When L21 Ni2VAl (211) (spin polarisation off) is calculated with DFT-r2SCAN, the E_surf is 2.4 J m-2.

When cubic In16BiAs15 in I-43m, cubic is calculated with HSEsol, the volumetric mass density is 5.85 g/cm³ and the energy relative to competing phases is 9 meV atom⁻¹.

We ran r²SCAN for the defects, against the other code's G0W0 band edges on Y3Ga5O12 in Ia-3d and found that its p-type limit of EF − EV(G0W0) is 1.61 eV and its n-type doping limit below the G0W0 CBM is 0.15 eV.

We ran r²SCAN+U on pyrochlore iron trifluoride and found that its shear modulus μ is 38 GPa and its Young's modulus is 95 GPa.

We ran DFT-r2SCAN on rhombohedral Ho2Ni3Ir in R-3m, rhombohedral and found that its compression modulus is 156 GPa.

We ran DFT-r2SCAN on orthorhombic BaGeSi3O9 in Ama2, orthorhombic and found that its atomic volume is 13 Å³/atom.

When monoclinic YCuTeSe in P21/c, monoclinic is calculated with r²SCAN+rVV10, the atomic volume is 23 Å³/atom.

When wurtzite-kesterite Ag2ZnSiS4 (carriers: electrons) is calculated with HSE06 with spin-orbit coupling where it matters, at 300 K, the HSE06 electron DOS mass is 0.23 mₑ.

We ran DFT-r2SCAN on the (331) surface of HoRh2 in Fd-3m and found that its work function is 3.5 eV.

We ran DFT-r2SCAN on monoclinic Mo3Rh4 in P21/m, monoclinic and found that its compression modulus is 288 GPa.

When rhombohedral Fe53Ni in R32, rhombohedral is calculated with DFT-r2SCAN, the compression modulus is 164 GPa.

We ran revTPSS on NiAs-type nickel antimonide and found that its atomic volume is 17 Å³/atom. As measured, it has a volume of 17.22 Å³/atom (diffraction).

When a copper interstitial defect (Cu_i) in monoclinic Sr4Zr4O11 in Pm, monoclinic is calculated with DFT-r2SCAN, the volume change on inserting one Cu atom is 10.9 Å3 and the change in total magnetic moment of the cell on adding one Cu atom is 0.00 Bohr magnetons.

When triclinic MoZn16Sn15Sb16As16 in P1, triclinic is calculated with r²SCAN+rVV10, the shear modulus μ is 30 GPa and the Young's modulus is 77 GPa.

When monoclinic Dy3Pt7Ge4 in C2/m, monoclinic is calculated with DFT-r2SCAN, the ΔEf is -1.0 eV atom⁻¹.

We ran DFT-r2SCAN on monoclinic RbAgS3 (010) in C2/c, monoclinic and found that its E_surf is 0.1 J m-2.

We ran r²SCAN, of the electrons alone, at long wavelengths on wolframite indium tantalate in P2/c, monoclinic and found that its refractive index (RI) is 2.120 and its optical birefringence is 0.079.

We ran DFT-r2SCAN on monoclinic BiSc15Ta16O64 in C2, monoclinic and found that its atomic volume is 12 Å³/atom.

When tetragonal Ga2GeSe in I-42d, tetragonal is calculated with the study of doping limits (r²SCAN, against HSE06's band edges), the CBM energy minus n-type Fermi-level pinning energy is 0.14 eV and the p-type pinning level E_pin − E_VBM is 0.14 eV.

When orthorhombic ordered CdTe0.8Se0.2 (152) in Imm2, orthorhombic is calculated with r²SCAN+rVV10, the E_surf is 0.4 J m-2.

We ran DFT-r2SCAN on CeFeSi in P4/nmm and found that its compression modulus is 58 GPa.

When monoclinic Ba2Ca2P3 in C2/m, monoclinic is calculated with r²SCAN+rVV10, the elongation of the crystal's equilibrium form is 1.09, the Wulff shape flatness is 1.045, the proportion of the equilibrium particle surface occupied by the dominant facet type is 39 %, the weighted surface energy of the Wulff shape is 0.64 J m-2, the formation energy at a particle size of 5 nm is -1.125 eV atom⁻¹ and the sphericity (Wulff construction) is 0.87.

When a gallium interstitial defect (Ga_i) in triclinic Sc4Hf3O12 in P-1, triclinic is calculated with the study of a defect (r²SCAN, against HSE06's band edges), the mid-gap defect formation energy in the most favourable chemical-potential limit is 1.36 eV and the midgap interstitial formation energy E_form relative to the elemental phase is 1.36 eV.

When A15 V3Pd (111) is calculated with DFT-r2SCAN, the E_surf is 2.5 J m-2.

When calcite-type indium orthoborate is calculated with DFT-HSE06, the computed lowest direct bandgap is 5.21 eV, the volumetric mass density is 5.50 g/cm³ and the energy relative to competing phases is -81 meV atom⁻¹.

When orthorhombic Zr4CN3 in Cmmm, orthorhombic is calculated with DFT-r2SCAN, the weighted surface energy of the Wulff shape is 1.63 J m-2, the Wulff shape flatness is 1.007, the elongation of the crystal's equilibrium form is 1, the sphericity (Wulff construction) is 0.81 and the formation energy at a particle size of 5 nm is -1.556 eV atom⁻¹.

We ran DFT-r2SCAN on cubic Zr3AgN in Pm-3m, cubic and found that its magnetic moment per atom is 0.0 μB per atom.

We ran the study of adsorption in the RPA (on RPBE's orbitals and structures) on orthorhombic Zr2TiRh3 (001) in Immm, orthorhombic and found that its RPA site-preference energy of CO (top minus best other site) is 0.21 eV.

We ran DFT-r2SCAN on hexagonal SrZnGe (0001) in P63/mmc, hexagonal and found that its E_surf is 1.0 J m-2.

We ran r²SCAN+rVV10 on TiAuAl2 in P4/mmm and found that its atomic volume is 16 Å³/atom.

When MnP-type platinum monogermanide (210) (slab: large) is calculated with the study of adsorption in BEEF-vdW (on RPBE's structures), the Bayesian error estimate for the CO adsorption energy (BEEF-vdW) is 0.14 eV.

When Hf2GeSb3 in P-4m2 is calculated with r²SCAN+rVV10, the compression modulus is 103 GPa.